Computed values

Calculations on Pu2NBr3 (C2/m) with r2SCAN+rVV10 yield an atomic volume of 26.0 Å^3/atom.

With r2SCAN, we obtain for a random alloy of Te0.938Se0.062O3 (R-3c) an atomic volume of 11.4 Å^3/atom.

With r2SCAN, we obtain for a random alloy of Nb1.5Ti1.5B4 (Immm) an atomic volume of 10.1 Å^3/atom.

Experiment gives SrFe3O(PO4)3 (P21/m) a volume of 12.16 Å³/atom (diffraction). Calculations on SrFe3O(PO4)3 (P2_1/m) with r2SCAN+U yield an atomic volume of 12.3 Å^3/atom.

Calculations on tetragonal LaBiOS2 with r2SCAN+rVV10 yield an atomic volume of 22.7 Å^3/atom.

With r2SCAN+U, we obtain for a random alloy of BaCo0.25Mg0.75F4 (Cmc2_1) an atomic volume of 14.6 Å^3/atom.

With r2SCAN, we obtain for a random alloy of Au0.746Pt0.254 (Fm-3m) an atomic volume of 16.9 Å^3/atom.

Calculations on ZnNi2Te3 (P2_1/m) with r2SCAN+rVV10 yield an atomic volume of 21.6 Å^3/atom.

Calculations on a random alloy of Ru0.25Mn0.75Si (P2_13) with r2SCAN yield an atomic volume of 12.3 Å^3/atom.

Calculations on a random alloy of Ga0.364Al0.636As (F-43m) with r2SCAN yield an atomic volume of 22.8 Å^3/atom.

With r2SCAN+rVV10, we obtain for a random alloy of Pb0.233La0.767S (Fm-3m) an atomic volume of 25.6 Å^3/atom.

With r2SCAN, we obtain for a random alloy of Cu2CdSi0.625Ge0.375S4 (Pmn2_1) an atomic volume of 19.4 Å^3/atom.